First-principles data

At the PW91 level, a sheet of molybdenum diselenide (MoSe2) shows a calculated smallest direct gap of 1.582 eV.

At the HSE03 level, a sheet of GST124 (GeSb2Te4) (in the SnSb2Te4 lattice) shows a calculated smallest direct gap of 0.944 eV.

At the LDA level, MoSTe [R3m] (+1.2% biaxial strain in the (0001) plane) shows a calculated smallest direct gap of 1.389 eV.

According to HSE06, cubic barium chloride [Fm-3m] has a calculated smallest direct gap of 6.903 eV.

According to HSE06@PBE, monoclinic PbGeO2 [Cm] has a calculated smallest direct gap of 2.366 eV.

According to HSE06@PBE, monoclinic HfZrCl8 [P2] ((001) biaxial strain, ε = +3%) has a calculated smallest direct gap of 5.297 eV.

According to PBE0@PBE, orthorhombic Ge2CN4 [Aea2] has a calculated smallest direct gap of 5.700 eV.

According to PBE0, cubic TiPtSi [F-43m] has a calculated smallest direct gap of 3.324 eV.

At the LDA level, orthorhombic bismuth selenobromide (BiSeBr) [Pnma] (+1.6% uniaxial deformation along [100], cell otherwise fixed) shows a calculated smallest direct gap of 1.507 eV. Experimentally, BiSeBr (Pnma) has a smallest direct gap of 1.54 eV (film, room-temperature photoluminescence peak).

At the HSE06 level, a sheet of ZrSSe shows a calculated smallest direct gap of 1.266 eV.

At the HSEsol level, lonsdaleite (carbon) [P63/mmc] shows a calculated smallest direct gap of 6.283 eV. As measured, C (diamond, Fd-3m) has a smallest direct gap of 7.3 eV.

According to PBEsol, monoclinic LaYTa2O8 [P2] (+1.6% uniaxial strain parallel to [001]) has a calculated smallest direct gap of 4.136 eV.

According to r2SCAN, GeSi3O8 [C2/m] (+2% biaxial strain in the (010) plane, other dimensions held) has a calculated smallest direct gap of 4.396 eV.

At the PBE0 level, tetragonal SnGeSi6 [P-42m] (under 6 GPa) shows a calculated smallest direct gap of 1.299 eV.

At the GW (G0W0 from PBE) level, rhombohedral Al2AsSb [R3m] (under +3.6% shear between [0001] and [1-100]) shows a calculated smallest direct gap of 1.260 eV.

At the HSE06@PBE level, hexagonal SrIn2P2 [P63/mmc] (-3% uniaxial strain parallel to [0001]) shows a calculated smallest direct gap of 0.784 eV.